compound	space group	case	method	remark	result	measured
orthorhombic Ga3As2N	#36	-	PET-OMat-S (machine-learned potential)	-	formation energy from the elements -0.28 eV per atom	-
Li2Fe2CS	P4mm	neutral Fe vacancy, 24-atom cell	DFT-PBEsol	-	cell spin magnetic moment 1.151 μB; maximum local spin moment 0.303 μB	-
trigonal CuI (cuprous iodide)	#156	freestanding sheet, 1L	r2SCAN+D3(BJ)	-	directionally averaged hole effective mass (harmonic mean) 0.572 m_e	-
hexagonal BN (boron nitride)	#187	freestanding sheet, 4L	rVV10	-	theoretical E_gap 4.33 eV	BN (P-6m2): optical gap 5.83 eV (film, 1 layer, UV-vis absorption)
MoPt2-type VNi2(001)	-	3.8-Å-thick slab	DFT-PBEsol	-	vacuum work function 5.06 eV	-
B2 cobalt monoaluminide(110)	-	10.1-Å-thick slab	DFT-PBEsol	-	vacuum work function 4.87 eV	-
orthorhombic KLaSiCO6	#31	-	SevenNet-0 (machine-learned potential)	-	formation energy from the elements -2.39 eV per atom	-
hexagonal TaHfSe4	#187	substitutional Br impurity at the Se site (next to 3 Hf), substituted fraction x = 1/16	PET-MAD-S 1.6 (machine-learned potential)	doubtful: it includes the strain energy of another functional's geometry	substitution energy E_sub -0.61 eV	-
InTe	Pnnm	-	DFT-PBE	-	density 5.984 g/cm^3; ⟨dNN⟩ 2.895 Å; length of lattice vector a 5.059 Å; lattice constant b 11.81 Å; lattice parameter c 4.503 Å; avg. distance from Te to its 3 NNs 2.924 Å	InTe (tetragonal, I4/mcm): density 6.29 g/cm³
hexagonal Ta9FeCoS6	#174	-	DFT-PBE	doubtful	density of states within about 0.4 eV of the Fermi energy 0.521 states/eV per atom	-
tetragonal TaSiAs(100)	#129	5.2-Å-thick slab	DFT-PBEsol	-	vacuum work function 4.70 eV	-
triclinic Sb4S3Te3	#1	substitutional Pb impurity at the Sb site (site 2 of 4), substituted fraction x = 1/12	DFT-PBEsol	-	substitution energy E_sub -0.31 eV	-
cubic Cu8O2SeS	#216	-	SevenNet-l3i5 (machine-learned potential)	doubtful: the cell and its end members may not have kept one structure	mixing enthalpy with respect to P-43m Cu4OS and P-43m Cu4OSe 8.899 meV per atom	-
triclinic ScTaO4 (scandium orthotantalate)	#2	(010) surface plane, 10.2-Å-thick slab	DFT-PBEsol	-	E_vac − E_CBM 1.14 eV	-
monoclinic TaMo2Cu2Al6	#8	-	AM05	-	density of states within about 0.4 eV of the Fermi energy 0.471 states/eV per atom	-
In3Ga3S2Se4	Cm	-	PBE+D3(BJ)	-	average interlayer distance d 8.074 Å	-
trigonal PtS2 (platinum(IV) sulfide)	#164	freestanding sheet, 1L	hybrid DFT (HSE06)	-	theoretical E_gap 2.72 eV	PtS2 (P-3m1): optical gap 1.6 eV (nanostructure, 1 layer)
rhombohedral NiClI	#160	freestanding sheet, 1L	MS2	doubtful	IP 5.22 eV	-
tetragonal Ti4NbRu5	#83	substitutional Mo impurity at the Ti site, substituted fraction x = 1/12	DFT-PBEsol	-	density of states within about 0.4 eV of the Fermi energy 0.571 states/eV per atom	-
tetragonal Ag2NiSn	#129	-	DFT-PBEsol	-	length of lattice vector a 4.216 Å; lattice parameter c 7.257 Å; density 10.12 g/cm^3; ⟨dNN⟩ 2.692 Å; shortest nearest-neighbor distance 2.600 Å	-
LaNbO4	I41/a	(001) surface, 8.6 Å film	DFT-PBEsol	-	surface energy γ 0.73 J/m2	-
monoclinic Pb2Be2MgS5(100)	#12	12.9-Å-thick slab	DFT-PBEsol	doubtful: it includes the strain energy of another functional's geometry	surface energy γ 0.16 J/m2	-
vacancy-ordered double perovskite Rb2PtCl6	Fm-3m	neutral Rb vacancy, 36-atom cell	DFT-PBEsol	-	theoretical widest gap in the density of states around EF 1.740 eV; theoretical E_gap (HOMO-LUMO) 0.000 eV	-
orthorhombic MoSeTe	#31	-	PET-MAD-S 1.6+D3(BJ) (machine-learned potential)	without LO-TO splitting	highest phonon wavenumber at q = 0 (without LO–TO splitting) 305 cm⁻¹	-